Calculated properties

DFT (PBE) run on InAlO3 (space group R3m), -2.4% biaxial strain in the (0001) plane finished: calculated E_g (direct) = 2.555 eV
GFN1-xTB (tight binding) run on hexagonal InN finished: atomic volume = 17.4 Å³/atom; vs experiment: volume 15.39 Å³/atom (diffraction)
DFT (PBEsol) run on ZrW2 (space group Fd-3m) finished: theoretical density = 14.00 g cm⁻³, nearest-neighbor distance averaged over all atoms = 2.834 Å, unit-cell edge length a = 7.579 Å, ⟨d_NN⟩ (W site, 6-fold coordination) = 2.680 Å; vs experiment: density 14.31 g/cm³ (Cu2Mg type), a = 7.619 Å (MgCu2 type (C15))
DFT (PBE) run on alpha-Ti finished: atomic volume = 17.4 Å³/atom; vs experiment: volume 17.66 Å³/atom (diffraction)
BLYP run on cubic BAs (space group F-43m), +0.8% biaxial strain in the (111) plane finished: m_h* (harmonic average over directions) = 0.235 m_e, E(ε) − E(0) = 1.738 meV per atom, mean in-plane normal stress in the tension-positive convention = 2.425 GPa
LDA (VWN) run on Rb2NaRhF6 (space group Fm-3m), lattice fixed to that of K2NaRhF6 finished: electron band mass = 1.81 m_e
r2SCAN meta-GGA run on VCd3 (space group I4/mmm) finished: D(E) averaged from about 0.2 eV below to about 0.2 eV above E_F = 0.588 states/eV per atom, average band velocity magnitude at E_F = 4.075 10⁵ m/s, spin polarization ratio near the Fermi energy = 23.65 %, largest atomic spin magnetic moment = 2.804 μB
GW (G₀W₀@PBE) run on w-BN (space group P63mc), applied [1-100]–[0001] shear of +1.5% finished: calculated E_g (direct) = 10.24 eV; vs experiment: BN (hexagonal (layered), P63/mmc): smallest direct gap 6.42 eV (film, 300 K, photocurrent excitation spectroscopy)
LAK run on InGaAlN3 (space group P3m1), (0001) biaxial strain, ε = -2.4% finished: calculated E_gap = 1.35 eV
DFT (PBEsol) run on MgInAlO4 (space group R3m) finished: electron band mass = 0.30 m_e
DFT (PBEsol) run on cubic TiC finished: D(E) averaged from about 0.4 eV below to about 0.4 eV above E_F = 0.161 states/eV per atom, G_VRH = 186.4 GPa, VRH Young's modulus = 453.6 GPa, C11 = 549.6 GPa, C12 = 125.0 GPa, C44 = 170.9 GPa; vs experiment: shear modulus 186 GPa (single crystal, 298 K, carbon-deficient, C/Ti 0.91), Young's modulus 451 GPa (NaCl type, 298 K), C11 500 GPa (cubic, single crystal, 298 K), C12 113 GPa (NaCl structure), C44 175 GPa (NaCl structure)
HSE06@PBE run on ordered Mg0.5Zn0.5O (space group P4/mmm), (001) biaxial strain, ε = +2.4% finished: calculated E_g (direct) = 4.291 eV; vs experiment: Mg0.5Zn0.5O (alloy, P63mc): band gap 4.5 eV (film)
DFT (PBE) run on Al (space group Fm-3m) finished: atomic volume = 16.5 Å³/atom; vs experiment: volume 16.41 Å³/atom (diffraction)
SevenNet-l3i5 (machine-learned potential) run on CrPb2 (space group P6222) finished: atomic volume = 26.0 Å³/atom
DFT (PBEsol) run on rutile SnO2, initial structure: rutile finished: bulk modulus = 191 GPa; vs experiment: bulk modulus 211.73 GPa (rutile, 298 K, isothermal, Hill average from single-crystal constants, ultrasonic pulse)
DFT (PBEsol) run on zinc blende AlP, applied [110]–[001] shear of +1.2% finished: G_VRH = 46.04 GPa, VRH Young's modulus = 117.4 GPa, E(ε) − E(0) = 0.553 meV per atom, shear stress = 0.721 GPa, Poisson's ratio (Hill) = 0.274
r2SCAN meta-GGA run on MgAl2O4 spinel (space group Fd-3m) finished: atomic volume = 9.5 Å³/atom; vs experiment: volume 9.45 Å³/atom (diffraction)
r2SCAN+rVV10 run on perovskite CsCaF3 finished: atomic volume = 18.2 Å³/atom
r2SCAN meta-GGA run on TaGeSi (space group P4/nmm), lattice fixed to that of WGeSi finished: ρ_0λ along c = 15.99 10⁻¹⁶ Ω m²
DFT (PBE) run on griceite (LiF), +3% strain applied along the [001] axis finished: calculated E_g (direct) = 8.598 eV; vs experiment: unstrained LiF (Fm-3m): band gap 13.7 eV (single crystal, direct)
r2SCAN meta-GGA run on NbO (space group Pm-3m) finished: D(E) averaged from about 0.2 eV below to about 0.2 eV above E_F = 0.333 states/eV per atom
DFT (PBEsol) run on Ta3InC (space group Pm-3m) finished: Poisson's ratio (Hill) = 0.480, v_L (polycrystal) = 4.021 km s⁻¹, v_t (polycrystal) = 0.783 km s⁻¹, elastic Debye temperature θ_D = 105.8 K
PET-OMat-S (machine-learned potential) run on purple plague (AuAl2), (110) biaxial strain, ε = +0.8% (remark: without LO-TO splitting) finished: ω_max(Γ) = 234 1/cm
revPBE run on zinc blende InP (space group F-43m) finished: m_h* (harmonic average over directions) = 0.087 m_e; vs experiment: hole mass 0.6 m_e (zincblende)
DFT-LDA run on NaCl-type LiI finished: G_VRH = 17.15 GPa, VRH Young's modulus = 42.16 GPa, C11 = 49.33 GPa, C12 = 14.24 GPa, C44 = 16.89 GPa; vs experiment: shear modulus 10.89 GPa (rock salt, single crystal, 295 K, Hill average of single-crystal constants, ultrasonic pulse), Young's modulus 27.45 GPa (NaCl structure, polycrystal, 298 K, Voigt-Reuss-Hill average of single-crystal constants, from single-crystal elastic constants), C11 28.5 GPa (rock salt, single crystal), C12 14 GPa (300 K), C44 13.5 GPa (single crystal, 298 K)
r2SCAN meta-GGA run on Li3Sb (space group Fm-3m), +1% strain applied along the [111] axis finished: unit-cell edge length a = 6.554 Å, theoretical density = 3.364 g cm⁻³, nearest-neighbor distance averaged over all atoms = 2.831 Å, shortest Li–neighbor distance in the first coordination shell = 2.830 Å, longest Li–neighbour distance in the first coordination sphere = 2.861 Å, average transverse strain = 0.007 %; vs experiment: unstrained Li3Sb (Fm-3m): a = 6.572 Å (powder); unstrained Li3Sb (β, Fm-3m): density 3.29 g/cm³
DFT (PBEsol) run on hcp Y, under biaxial strain of +1.5% in the (0001) plane, other dimensions fixed finished: intrinsic resistivity at 300 K = 46.7 uOhm cm; vs experiment: unstrained Y (P63/mmc): resistivity 58.5 μΩ cm (293 K)
DFT-LDA run on TiTa2NbN4 (space group I-4m2) (remark: doubtful: it includes the strain energy of another functional's geometry) finished: formation energy = -1.56 eV atom⁻¹
revPBE run on Nb4Ru2CN (space group P-3m1) finished: calculated E_gap = 0.00 eV
DFT (PBE) run on Ir3Si (space group Pm-3m) finished: bulk modulus = 302 GPa
HSE03 run on ZrPdSi (space group F-43m) finished: calculated E_g (direct) = 1.564 eV
DFT (PBEsol) run on BaMg2Sb2 (space group P-3m1), lattice fixed to that of BaMg2Bi2 finished: bulk modulus = 32 GPa